crystal; space group; system; theory; remark; total magnetic moment per atom [μB per atom]; experimental value
Mg6OsS6O2; I4/mmm, #139; -; hybrid DFT (HSE06); -; 0.13; -
Mn3NbZn8; P3m1; at 5 GPa; DFT (r2SCAN); -; 0.76; -
NaLiCoS2; Cm; -; DFT (r2SCAN); -; 0.00; -
ScBiFe2O6; R3; spins ferromagnetic; DFT-PBEsol; -; 0.60; -
Zr2CrIr2CuGa2; P-4m2, #115; -; DFT (r2SCAN); -; 0.38; -
IrMn; P4/mmm, #123; biaxially strained by +1.5% in the (001) plane, cell otherwise fixed; LDA (VWN); -; 0.00; -
NiAg2Mn2O6; R3, #146; at 6 gigapascals; SCAN0; -; 0.18; -
TiIrCoAl; F-43m, #216; -; DFT (LDA); -; 0.22; -
Ta2TiWCo8; P-4m2, #115; at 8 gigapascals; DFT (LDA); -; 0.00; -
Ba2MnNbO6; Fm-3m, #225; ferromagnetic; AM05; -; 0.39; -
Hf2Zr2CrN5; Immm; spins ferromagnetic; DFT (LDA); -; 0.24; -
MnRh; Pm-3m, #221; parallel spins; hybrid DFT (HSE06); -; 2.30; -
SmCoGe; P4/nmm; on the lattice of SmCoSi; DFT-PBEsol; -; 2.03; -
NbRuCoAl; Pmmm; -; HSEsol; -; 0.27; -
Sr2Fe3O5; Cmmm, #65; magnetic moments reversed on every other (001) plane; SOGGA11; -; 0.00; -
Ir2Co5; R-3m, #166; biaxially strained by +2.25% in the (0001) plane, cell otherwise fixed; DFT (r2SCAN); -; 1.55; -
UAg2Si2; I4/mmm, #139; -; DFT-PBEsol; -; 0.52; -
NaMoIn2F6; I4/mmm, #139; -; TPSSh; -; 0.30; -
VBPO; P4/nmm, #129; -; MS2; -; 0.63; -
MnNi7; Fm-3m, #225; at 8 gigapascals; HSEsol; -; 1.14; -
V3IrGaTe8; R3m, #160; -; hybrid DFT (HSE06); -; 0.20; -
Fe2Ru9Cu; P4/mmm, #123; +1.5% (001) biaxial strain; DFT (r2SCAN); doubtful; 0.10; -
MnSe; P-3m1, #164; biaxially strained by +2% in the (0001) plane, cell otherwise fixed; hybrid DFT (HSE06); -; 0.00; -
TiVS4; P-3m1, #164; cell parameters taken from HfVS4; DFT (LDA); -; 0.14; -
MoS2; Pa-3, #205; at 2 gigapascals; HSEsol; -; 0.67; -
Cu2Ni2TeO6; C2/m, #12; -; hybrid DFT (HSE06); -; 0.36; -
Ni2Fe; P2/m, #10; -; DFT (r2SCAN); -; 1.42; Ni2Fe (alloy, Fm-3m): saturation moment per atom = 1.444 μB (2 K, SQUID)
V2S3Se; P3m1; on the lattice of Cr2S3Se; DFT (LDA); -; 0.00; -
TiFeGa; I4mm, #107; -; r2SCAN+SOC; doubtful; 0.27; -
CoIr; P3m1, #156; -; DFT (LDA); -; 0.75; -
CoCrCl6; R-3, #148; -; DFT (LDA); -; 0.12; -
Tl4MnSnF12; R-3m, #166; at 4 gigapascals; hybrid DFT (HSE06); -; 0.17; -